Computed values

Within GW (G0W0 from PBE), HfSiO4 (I-4m2) (-1.5% biaxial strain in the (001) plane) is found to have a calculated min. direct gap of 6.156 eV.

Within HSE06@PBE, CsCl-type caesium auride (Pm-3m, No. 221) is found to have a calculated min. direct gap of 1.978 eV.

Within r2SCAN, YSiGeNbO8 (I-4m2, No. 119) is found to have a calculated min. direct gap of 3.452 eV.

In experiments on unstrained ZnSe (cubic, F-43m), the band gap is 2.67 eV (300 K). zinc(II) selenide (ZnSe) (P63mc, No. 186) (constrained to the ZnS lattice) was studied in LDA, where its calculated min. direct gap equals 1.591 eV.

Within r²SCAN+rVV10, InGa2AlAs4 (Cm) is found to have a calculated min. direct gap of 0.851 eV.

Within HSE06@PBE, ordered In0.25Ga0.25Al0.5N (Cm, No. 8) (-2% (001) biaxial strain) is found to have a calculated min. direct gap of 2.970 eV.

As measured, unstrained SiO2 (P42/mnm) has an optical gap of 8.75 eV (single crystal, 290 K, optical absorption threshold). silicon dioxide (SiO2) (Ima2, No. 46) (+1.6% (001) biaxial strain) was studied in PBEsol (remark: doubtful), where its calculated min. direct gap equals 5.682 eV.

Within LDA, Mg2Sb2O5 (P-3m1) is found to have a calculated min. direct gap of 1.480 eV.

Within HSE03, Y2HfTiO7 (Cm, No. 8) (under biaxial strain of -3% in the (010) plane, other dimensions fixed) is found to have a calculated min. direct gap of 5.754 eV.

ordered GeS0.25Se0.75 (Pmm2, No. 25) (3 GPa) was studied in B3PW91, where its calculated min. direct gap equals 1.514 eV.

Within GW (G0W0 from PBE), hafnium germanate (HfGeO4) (Cmmm, No. 65) is found to have a calculated min. direct gap of 2.985 eV.

Within rSCAN, KBiZr2O6 (P4/mmm) is found to have a calculated min. direct gap of 3.107 eV.

SnGeSSe (Pmc21) (+1.5% uniaxial strain along [001]) was studied in HSE06, where its calculated min. direct gap equals 1.544 eV.

Within GW (G0W0 from PBE), lead scandium tantalum oxide (Pb2ScTaO6) (P4/mmm, No. 123) is found to have a calculated min. direct gap of 2.874 eV.

Experiment gives unstrained Ge2Sb2Te5 (hexagonal, P-3m1) an optical gap of 0.5 eV. hexagonal GST-225 (ε = +2% along [1-100], all other strain components zero) was studied in vdW-DF-C09, where its calculated min. direct gap equals 0.227 eV.

Within PBEsol0, BaSrHf2O6 (I-42m) (-1% biaxial strain in the (110) plane) is found to have a calculated min. direct gap of 6.043 eV.